Calculated properties

- BiInAu2Ba [#119], (100) slab, film thickness 9.4 Å: HISS+SOC (remark: doubtful: it includes the strain energy of another functional's geometry) E_surf 0.58 J/m²
- NiCuLaGe2 [#129], (100) slab, film thickness 6.3 Å: vdW-DF2 DOS within ~0.2 eV of EF 0.826 states/eV per atom
- MoWTa2S8 [#44], S-site O (site 3 of 4), substitution level 1/16: r2SCAN+D3(BJ) a 3.222 Å, length of lattice vector b 24.67 Å, lattice constant c 5.582 Å, mean dopant–neighbour distance over the 3 closest atoms 2.053 Å, relative change in mean atomic volume -1.083 %
- AlRuTa8C6 [#187]: r2SCAN-L (remark: doubtful: it includes the strain energy of another functional's geometry) formation energy from the elements -0.61 eV/atom
- ScRhPtIn, (100) film, about 11 Å thick, with Cd for the outermost In: r²SCAN DOS within ~0.2 eV of EF 0.503 states/eV per atom
- Zn2MgS3 [#157], S-site Se (next to 4 Zn), substitution level 1/18: HSE06 theoretical largest eigenvalue gap in the neighborhood of the Fermi level 3.662 eV, theoretical HOMO-LUMO energy gap ΔEHL 3.662 eV
- Sc4PtNi2Au [R-3m], (11-20) surface, 6.8 Å film: r²SCAN DOS within ~0.2 eV of EF 0.611 states/eV per atom
- Mo4S5Se2Te, sheet: r2SCAN+rVV10 (remark: doubtful) electron affinity χ 3.83 eV
- Rh4IrNb5 [#123], (110) slab, film thickness 8.0 Å: r²SCAN E_surf 2.68 J/m²
- tellurium disulfide [#5], two-dimensional crystal, layer count 1: TASK ionization energy 5.83 eV
- Ta3B2As [#194], neutral Ta interstitial, 36-atom supercell, elemental reference states: HSE06 (remark: doubtful: it includes the strain energy of another functional's geometry) energy of formation 6.88 eV
- Be4NaAs3 [#166], neutral As vacancy (4-fold site), 32-atom supercell, elemental reference states: HSE06 (remark: doubtful: it includes the strain energy of another functional's geometry) energy of formation 3.58 eV
- TiZr2HfS2O6 [#5]: r²SCAN cell volume per atom 16.6 Å³/atom
- Al5Ag3 [#10]: rev-vdW-DF2 DOS within ~0.4 eV of EF 0.307 states/eV per atom
- chalcopyrite CuGaTe2 [I-42d], Cl substituting for Te, 1 in 16: r²SCAN theoretical largest eigenvalue gap in the neighborhood of the Fermi level 0.556 eV, theoretical HOMO-LUMO energy gap ΔEHL 0.000 eV [lab value: undoped CuGaTe2 (chalcopyrite, I-42d): band gap = 1.23 eV]
- In2GaN3 [#9]: PBEsol cell volume per atom 14.0 Å³/atom
- CsCl2 [#139], (110) slab, film thickness 10.0 Å: HSE12s theoretical VBM–CBM gap 4.16 eV
- HfTi5N4O6 [Cm], V substituting for Ti (site 2 of 5), 1 in 15: r²SCAN net spin magnetization integrated over the cell 1 μ_B, maximum atom-resolved spin moment 0.714 μ_B
- dimagnesium silicide [#129]: HSE06 (remark: doubtful: it includes the strain energy of another functional's geometry) formation energy from the elements -0.07 eV/atom [lab value: Mg2Si (Fm-3m): formation enthalpy = -67 kJ/mol]
- BiSr4Te2Br [#139], (100) slab, film thickness 16.4 Å: PBEsol E_surf 0.34 J/m²
- BiAg5Te6 [#12], (010) slab, film thickness 18.6 Å: SCAN+rVV10 DOS within ~0.2 eV of EF 0.545 states/eV per atom
- Hg2Zn3Se3Te2 [Cm], (010) surface, 4.2 Å film: r²SCAN E_surf 0.21 J/m²
- ZnCoRuTa [#216], (110) slab, film thickness 12.7 Å: PBEsol work function φ 4.72 eV
- Sn3HfO8 [#8], neutral O interstitial, calculated in a cell of 36 atoms: N12-SX theoretical largest eigenvalue gap in the neighborhood of the Fermi level 4.252 eV, theoretical HOMO-LUMO energy gap ΔEHL 4.252 eV